Calculated properties

Mn$_3$As$_2$ (Ibam) | DFT (r2SCAN) | largest atomic magnetic moment 4.01 Bohr magnetons | magnetisation μ$_{0M}$ 0.00 T | E(lowest non-FM order) − E(FM) -427 meV per magnetic atom; vs experiment: Mn3As2 (C2/m): ordered moment 4.48 μB (for Mn, give or take 0.13, the largest of four Mn sites, at 3 K, by neutron diffraction, on a powder), saturation moment per atom 0.1938 μB (magnetometry)
MnMo$_2$O$_4$ (I4$_1$/amd), element: Mo | PBEsol+U+V | average U value from linear response theory 4.32 eV | mean extended Hubbard parameter V for metal–ligand pairs (linear response) 0.84 eV | d-orbital contribution to the valence band maximum from PBEsol+U+V 60 %
KNaZnGe (Pmmn) | r2SCAN+rVV10 | magnetic moment per atom 0.00 μB per atom
Na$_2$NiO$_2$ (Cmc2$_1$) | DFT (PBE) | E$_f$ -1.18 eV per atom
CaY$_3$Au$_6$ (P4/mmm) | DFT (r2SCAN) | magnetic moment per atom 0.00 μB per atom
Na$_2$LaAuO$_3$ (P4/mmm) | DFT (r2SCAN) | E$_f$ -2.04 eV per atom
BaNdCo$_2$O$_6$ (P4/mmm) | DFT (PBE) (remark: 4f moments left out) | largest atomic magnetic moment 1.56 Bohr magnetons | magnetisation μ$_{0M}$ 0.40 T | magnitude of the spin polarization at the Fermi level 78 % | E(lowest non-FM order) − E(FM) 40 meV per magnetic atom
vacancy-ordered double perovskite Rb$_2$GeCl$_6$ | DFT (PBE) | crystal density 2.82 g/cc | energy relative to competing phases 3 meV/atom | cohesive energy of the solid 2.96 eV per atom
NH4P4NH2I8 (P1) | r2SCAN+D4 | E$_f$ -0.20 eV per atom
SrRhAs (P2$_1$3) | DFT (r2SCAN) | E$_f$ -1.00 eV per atom
Na$_3$Ag$_2$Cu(CN)$_6$ (C2/m) | hybrid DFT (HSE06) | calculated minimum direct band gap 3.86 eV
Sr$_2$SnTe$_3$ (P$\bar{3}$m1) | r2SCAN+rVV10 | crystal density 5.27 g/cc | energy relative to competing phases 42 meV/atom | cohesive energy of the solid 3.89 eV per atom
Tb$_2$FeSi$_2$ (C2/m) | DFT (r2SCAN) | incompressibility 92 GPa
V$_4$NiB$_4$H (Imm2) | DFT (r2SCAN) | incompressibility 268 GPa
C7Cl5F3 (Cm) | r2SCAN+rVV10 | crystal density 2.08 g/cc | energy relative to competing phases 117 meV/atom | cohesive energy of the solid 4.74 eV per atom
beta-PbO2 (P42/mnm) | hybrid DFT (HSE06) | calculated minimum direct band gap 0.39 eV | crystal density 9.55 g/cc; vs experiment: density 9.37 g/cm³ (tetragonal)